1. ordered Ga0.5Al0.5ScO3 (space group R3): DFT (PBEsol) volume 10.2 Å³/atom
2. 2H-aluminum nitride: SevenNet-l3i5+D3(BJ) (machine-learned potential) volume 10.4 Å³/atom [experiment: volume = 10.43 Å³/atom (diffraction)]